DFT results

Within DFT (PBE), GaIn5N6 in Cm is found to have an a-axis length of 12.96 Å, a cell length b of 3.517 Å, a unit cell dimension c of 8.351 Å, a density ρ of 6.571 g/cm³, an average nearest-neighbor distance of 2.109 Å and an angle between the a and c axes of the conventional cell of 104.9 °.
Within DFT-LDA, OsFeSr2O6 in P4/mmm (P4/mmm ordered phase, 33% dissimilar pairs) (remark: doubtful) is found to have a net spin moment of 0.4 μB per atom.
Within WC, rutile tin dioxide in P42/mnm is found to have a computed band-gap energy of 1.2 eV. Experiment gives SnO2 (P42/mnm) a band gap of 3.6 eV (0 K).
SnGe in P63/mmc was studied in LAK, where its DOS within ~0.2 eV of E_F equals 0.440 states/eV per atom.
Within r2SCAN meta-GGA, zinc tin nitride in P-6m2 (remark: doubtful: it includes the strain energy of another functional's geometry) is found to have a formation energy of 0.7 eV per atom.
TiMoSe4 in P-6m2 (-0.75% uniaxial strain along [0001]) was studied in DFT-LDA (remark: doubtful), where its DOS within ~0.2 eV of E_F equals 0.237 states/eV per atom.
Within DFT (PBEsol), AuScCl4 in C2/m (at 3 GPa) is found to have a computed lowest direct band-gap energy E_dir of 0.914 eV.
PbCsCl2Br perovskite in P4/mmm ([100] axis strained uniaxially by -3%) was studied in DFT (PBEsol) (remark: without LO-TO splitting), where its top zone-centre optical mode equals 177 cm^-1.
Sn2Ni2La in I4/mmm (at a pressure of 2 GPa) was studied in MS2, where its DOS within ~0.2 eV of E_F equals 0.760 states/eV per atom.
GaIn2ScO6 in R3 ((0001)-plane biaxial strain: +1.2%) was studied in MACE-MPA-0 (machine-learned potential), where its E_strain equals 3.360 meV per atom and its direction-averaged in-plane stress σ_ip (positive for tension) equals 3.670 GPa.
Within DFT (PBEsol), TaTi5O10 in Amm2 is found to have a formation energy of -2.9 eV per atom.
Within r2SCAN meta-GGA, Hg2SSe in P3m1 is found to have a volume per atom of 28 Å3/atom.
Within WC, SnIn2Au3 in C2/m (remark: doubtful: it relaxed to a cell whose proportions differ from the given one's by over 8%) is found to have a volume per atom of 21 Å3/atom.
Ga3InSe3S in P3m1 ((0001)-plane biaxial strain: +2.4%) was studied in r2SCAN+D3(BJ), where its computed lowest direct band-gap energy E_dir equals 0.719 eV.
Within DFT (PBEsol), SrSi6N8 in Imm2 ([001] axis strained uniaxially by -1.5%) is found to have a CBM effective mass of 1.79 mₑ.
C14 Os2Zr ((0001)-plane biaxial strain: +1.2%) was studied in PET-MAD-S 1.6 (machine-learned potential), where its volume per atom equals 17 Å3/atom. When unstrained Os2Zr (P63/mmc) is measured, the volume is 16.57 Å³/atom (diffraction).
PbHfO3 in R3m was studied in HSE06 hybrid DFT, where its computed lowest direct band-gap energy E_dir equals 4.106 eV. Measurements on PbHfO3 (perovskite, Pbam) find a band gap of 3.4 eV (optical measurement).
CdZnO2 in P4/mmm (+3.6% equibiaxial strain in (100), other strain components zero) was studied in MACE-MPA-0 (machine-learned potential), where its softest optical mode frequency at q = 0 (negative if unstable) equals -168.4 cm^-1.
Cu2AgGe in Pm was studied in r2SCAN meta-GGA, where its density ρ equals 8.979 g/cm³, its average nearest-neighbor distance equals 2.567 Å, its a-axis length equals 4.673 Å, its cell length b equals 4.254 Å, its unit cell dimension c equals 5.725 Å and its angle between the a and c axes of the conventional cell equals 91.60 °.
Within DFT-LDA, trigonal tellurium (remark: doubtful) is found to have a single-crystal elastic constant C44 of 49.96 GPa, a Poisson's ratio (Voigt–Reuss–Hill average) of 0.241, a longitudinal acoustic velocity (polycrystalline average) of 3.341 km/s, an aggregate shear-wave velocity V_S of 1.951 km/s and a θ_D^el of 204.1 K. Measurements on Te (P3121) find a C44 of 31.2 GPa (trigonal, single crystal, constant electric field), a Poisson's ratio of 0.33 (hexagonal), a longitudinal speed of sound of 2610 m/s, or 2.61 km/s, a transverse speed of sound of 1.41 km/s (polycrystal, 98% dense, ultrasonic pulse-echo) and a Debye temperature of 153 K (low-temperature value).
Within DFT-LDA, SnCdS2 in R3m is found to have a single-crystal elastic constant C13 of 21.94 GPa, a single-crystal elastic constant C33 of 38.67 GPa, a single-crystal elastic constant C44 of 11.12 GPa and a Poisson's ratio (Voigt–Reuss–Hill average) of 0.333.
Within DFT (PBE), a sheet of NbNBr is found to have a computed band-gap energy of 0.0 eV.
Within HSE06 hybrid DFT, Pb4SSe3 in Imm2 is found to have a computed lowest direct band-gap energy E_dir of 1.564 eV.
Within DFT-LDA, RuSe2 in Pa-3 is found to have a Voigt–Reuss–Hill shear modulus of 104.3 GPa, an aggregate Young's modulus Y (VRH) of 259.2 GPa, a single-crystal elastic constant C11 of 353.5 GPa, a single-crystal elastic constant C12 of 75.33 GPa and a single-crystal elastic constant C44 of 85.89 GPa.
Within DFT (PBEsol), Mg4SeTe3 in I-42m is found to have a volume per atom of 31 Å3/atom.
Within DFT-LDA, a nanosheet of Al4TeSeS2 (remark: doubtful) is found to have a CBM depth below vacuum of 4.1 eV.
manganese selenide in R-3m ((0001)-plane biaxial strain: +1%) was studied in WC, where its largest atomic spin magnetic moment equals 4.196 Bohr magnetons.
Within r2SCAN meta-GGA, WNbAl10 in P312 is found to have a computed band-gap energy of 0.0 eV.
Hf5C2N3 in I4/mmm ([001] axis strained uniaxially by +2.4%) was studied in DFT (PBEsol), where its DOS within ~0.2 eV of E_F equals 0.242 states/eV per atom, its E_strain equals 10.92 meV per atom and its uniaxial normal stress (compression negative) equals 12.08 GPa.
Within DFT (PBEsol), TaK3O8 in I-42m (+1.5% equibiaxial strain in (001), other strain components zero) is found to have an E_strain of 2.170 meV per atom and a direction-averaged in-plane stress σ_ip (positive for tension) of 1.463 GPa.
Within WC, BiP6 in C2/m is found to have a DOS within ~0.2 eV of E_F of 0.405 states/eV per atom.
Within PBE+U, Mn3TiLi2O8 in Cmc21 is found to have an a-axis length of 5.776 Å, a cell length b of 10.50 Å and a unit cell dimension c of 9.533 Å.